Simulation summary

Formula & Space group & experimental value & Method & Average volume per atom [Å^3/atom] \\
\hline
WCr & Pm$\bar{3}$m & - & PET-OMat-S (machine-learned potential) & 14 \\
diamond-cubic Ge & - & volume 22.63 Å³/atom (diffraction) & PBE & 25 \\
Tl6TaNbSe8 & P-43m & - & PBEsol & 30 \\
Ga$_{3}$PAsSb & P3m1 & - & PET-OMat-S (machine-learned potential) & 25 \\
zinc-blende CdTe & - & volume 34.01 Å³/atom (diffraction) & PBE & 36 \\
GaLiNa$_{2}$As$_{2}$ & Cmce & volume 20.82 Å³/atom (diffraction) & MACE-MPA-0 (machine-learned potential) & 21 \\
In$_{2}$Pt$_{3}$ & P6$_{3}$/mmc & - & PET-OMat-S (machine-learned potential) & 19 \\
SnGe$_{3}$ & P3m1 & - & GFN1-xTB (tight binding) & 26 \\
rock-salt MgS & Fm-3m & volume 17.61 Å³/atom (diffraction) & PBE & 18 \\
AuYGe & P6$_{3}$mc & volume 20.52 Å³/atom (diffraction) & SevenNet-0 (machine-learned potential) & 21 \\
InLiCs$_{2}$Cl$_{6}$ & Fm$\bar{3}$m & InLiCs2Cl6 (R-3m): volume 28.02 Å³/atom (diffraction) & PBEsol & 27 \\
TiO$_{2}$-B & - & TiO2 (P42/mnm): volume 10.41 Å³/atom (diffraction) & vdW-DF-cx & 12 \\
PdPtSi$_{2}$ & Pmc2$_{1}$ & - & PET-OMAD-S (machine-learned potential) & 15 \\
chalcopyrite MgGeAs$_{2}$ & - & - & r2SCAN+rVV10 & 24 \\
CoPtNi & Imm2 & - & PBE & 13 \\
LaYTa2O8 & C2 & - & MACE-MPA-0 (machine-learned potential) & 13 \\
C15 Al$_{2}$Sc & - & - & PET-OMAD-S (machine-learned potential) & 18 \\
Zn$_{2}$Mg$_{3}$CdO$_{6}$ & P1 & - & MACE-MPA-0 (machine-learned potential) & 13 \\
Ni3Sn & P63/mmc & volume 12.89 Å³/atom (diffraction) & SevenNet-0 (machine-learned potential) & 13 \\
wulfenite (MoPbO$_{4}$) & - & volume 14.90 Å³/atom (diffraction) & r²SCAN & 15 \\
MgMn6Ge6 & P6/mmm & - & r²SCAN & 14 \\
Ga2AlInAs2Bi2 & Pm & - & PBEsol & 28 \\
NiClBr & R3m & - & LDA & 20 \\
Al$_{2}$In$_{4}$ScYN$_{8}$ & Fmm2 & - & r²SCAN & 12 \\
GeS$_{2}$O$_{6}$ & P2$_{1}$/c & - & r²SCAN & 13 \\
NiGe & Pmmn & NiGe (Pnma): volume 13.40 Å³/atom (diffraction) & PET-OMat-S (machine-learned potential) & 13 \\
Os$_{8}$ScLu$_{3}$ & P3m1 & - & PET-OMat-S (machine-learned potential) & 17 \\
VTaN$_{2}$ & P$\bar{6}$m2 & - & PBEsol & 10 \\
Ga$_{3}$P$_{2}$N & Cmc2$_{1}$ & - & PBEsol & 17 \\
HfSiO$_{4}$ & C2 & HfSiO4 (I41/amd): volume 10.73 Å³/atom (diffraction) & MACE-MPA-0 (machine-learned potential) & 19 \\
bcc K & - & volume 72.23 Å³/atom (78 K, diffraction) & MACE-MPA-0 (machine-learned potential) & 75 \\
PbSnSi$_{4}$C$_{2}$Ge$_{4}$ & Cm & - & r²SCAN & 20 \\